First-principles data

Calculations on Sr5N2Se2 (C2/m) (at 8 GPa) with DFT (LDA) yield an electron effective mass of 0.24 electron masses. Calculations on monoclinic Ge1 Sc4 Se3 (P2/c) (-1% (001) biaxial strain) with PET-MAD-S 1.6 (machine-learned potential) yield a volume of 20.5 Å³ per atom. With AM05, we obtain for monoclinic Co1 Sc1 Si2 Ta1 (C2/m) (same cell size and shape as ScZrCoSi2) a density of states within about 0.2 eV of the Fermi level of 0.700 states/eV per atom. Calculations on tetragonal Co1 Zn5 Zr1 (P4/mmm) with DFT (r2SCAN) yield a lattice constant a of 4.183 Å, a lattice constant c of 6.235 Å, a density of 7.260 g/cm³ and a mean distance to the nearest neighbour of 2.543 Å. Calculations on monoclinic Bi2 S3 Sb1 Sc6 (C2/m) with PET-OMat-S (machine-learned potential) yield a bulk modulus of 75 GPa. With DFT (r2SCAN), we obtain for tetragonal Nb1 Ru8 (I4/mmm) a density of states within about 0.2 eV of the Fermi level of 1.083 states/eV per atom. Calculations on MnIr2Al4 (R-3m) with vdW-DF-cx yield a magnetic moment of 0.44 μB per atom. With HSE06+BSE, we obtain for orthorhombic Ge1 Mg2 O4 (Cmc21) a refractive index at 589 nm with excitons of 1.904. Experimentally, Ge1 Mg2 O4 (Fd-3m) has a refractive index of 1.769 (powder, at 589 nm, grain immersion in white light). With DFT (r2SCAN), we obtain for monoclinic Cr2 Fe1 Na1 O8 (C2/m) a magnetic moment of 0.42 μB per atom. With DFT (r2SCAN), we obtain for orthorhombic C2 La1 Ru1 (Cmcm) (sheared by +1.5% between the [001] and [100] axes) a mean distance to the nearest neighbour of 1.880 Å, a shortest distance from Ru to its first shell of neighbours of 2.135 Å and a longest distance from Ru to its first shell of neighbours of 2.171 Å. With DFT (r2SCAN), we obtain for orthorhombic Nb1 S6 Te2 W3 (Imm2) (remark: doubtful: it includes the strain energy of another functional's geometry) a formation energy of -0.78 eV per atom. With DFT (PBEsol), we obtain for rhombohedral Al4 Co2 Mn1 (R-3m) a calculated band gap of 0.00 eV. Calculations on hexagonal O3 U1 (P6/mmm) with rVV10 yield an extinction coefficient at 193 nm of 1.103. With DFT (PBEsol), we obtain for tetragonal Pd4 Sb4 Zr3 (I-42m) a hole mass (harmonic mean over directions) of 0.599 m_e. With MS-PBEl, we obtain for tetragonal Li2 Nb1 O4 Tl1 (I-42m) a formation energy of -2.04 eV per atom. With DFT (LDA), we obtain for tetragonal Co1 Ni2 Zn1 (P4/mmm) a volume of 10.6 Å³ per atom. With GFN1-xTB (tight binding), we obtain for trigonal C1 Si1 (P3m1) an electron effective mass of 0.60 electron masses. When C1 Si1 (alpha, wurtzite, P63mc) is measured, the electron mass is 0.6 m_e (300 K). With hybrid DFT (HSE06), we obtain for Hf3TiO8 (R-3m) (at 12 GPa) a volume of 9.8 Å³ per atom. Calculations on pyrochlore Bi2Sn2O7 (Fd-3m) with DFT (PBEsol) yield a calculated band gap of 2.64 eV. When Bi2Sn2O7 (phase not stated) is measured, the optical gap is 2.75 eV (Tauc plot, hydrothermal powder, UV-vis diffuse reflectance). With DFT (r2SCAN), we obtain for cubic Cu1 Rh1 Sn1 Ti1 (F-43m) a lattice constant a of 6.261 Å, a density of 9.013 g/cm³ and a mean distance to the nearest neighbour of 2.711 Å. Calculations on tetragonal Mg1 Pb3 S4 (P4/mmm) with optB88-vdW yield a calculated smallest direct gap of 0.428 eV. With DFT (r2SCAN), we obtain for Co2Cu4AgMg (Pmm2) a density of states within about 0.2 eV of the Fermi level of 0.402 states/eV per atom, a spin polarisation near the Fermi level of -33.46 % and a largest spin moment on one atom of 1.794 μB. Calculations on PuI3 (P63/m) with DFT (r2SCAN) yield a largest spin moment on one atom of 5.101 μB. Calculations on tetragonal Al5 Co1 Ir4 (P4/mmm) (-1.2% (001) biaxial strain) with DFT (PBEsol) yield a reflectance at 589 nm of 46.97 %, a refractive index at 589 nm of 2.980, an extinction coefficient at 589 nm of 2.576, a refractive index at 193 nm of 2.499 and an extinction coefficient at 193 nm of 1.500. With SevenNet-l3i5 (machine-learned potential), we obtain for tetragonal Ni1 Pd1 Ru2 Si2 (P4/mmm) a volume of 13.3 Å³ per atom. Calculations on rhombohedral Cr1 Rb1 Se2 (R-3m) with DFT (PBEsol) yield a bulk modulus of 49 GPa. With DFT (LDA), we obtain for C16H4Br4N4 (P-1) (+3.6% biaxial strain in the (100) plane) an electron effective mass of 3.21 electron masses. Calculations on orthorhombic Ag2 Au9 Cu1 (Cmmm) (under 16 GPa pressure) with DFT (PBEsol) yield a density of states within about 0.4 eV of the Fermi level of 0.257 states/eV per atom. With MACE-MPA-0 (machine-learned potential), we obtain for tetragonal Hf1 In5 Rh1 (P4/mmm) (under 0.5 GPa pressure) a volume of 22.0 Å³ per atom. Calculations on Na4CdAs2 (R-3m) (+2.4% biaxial strain in the (0001) plane) with TASK yield an electron effective mass of 0.26 electron masses. Calculations on orthorhombic Mo1 Ta6 W5 (Immm) with DFT (PBEsol) (remark: without LO-TO splitting) yield a highest zone-center phonon of 223 cm⁻¹. Calculations on orthorhombic Ir1 Mo1 Si1 (Pnma) with DFT (PBEsol) yield a bulk modulus of 283 GPa.